DFT results

## Sn4PbGeSi2 [Cm]
MACE-MPA-0 (machine-learned potential) results
E_form: 0.14 eV/atom

## AuCu3 [Pmmm]
SCAN results
remark: doubtful: it includes the strain energy of another functional's geometry
E_form: -0.04 eV/atom
experiment: AuCu3 (Pm-3m): formation enthalpy = -29 kJ/mol (320 K)

## BaAs3 [P2_1/c]
PBEsol results
E_form: -0.60 eV/atom

## Mg3AgAl3Ge2 [P-62m]
SCAN+rVV10 results
remark: doubtful: it includes the strain energy of another functional's geometry
E_form: -0.20 eV/atom

## AuCu4In2Sn [Pmm2]
PBEsol results
E_form: 0.05 eV/atom

## NbMoCo6 [P4/mmm]
MACE-MPA-0 (machine-learned potential) results
E_form: -0.03 eV/atom

## AgP2 [P2_1/c]
r2SCAN+rVV10+SOC results
remark: doubtful: it includes the strain energy of another functional's geometry
E_form: -0.04 eV/atom
experiment: formation enthalpy = -46.05 kJ/mol

## Ga3AlNAs3 [Pm]
HSE06 results
E_form: -0.38 eV/atom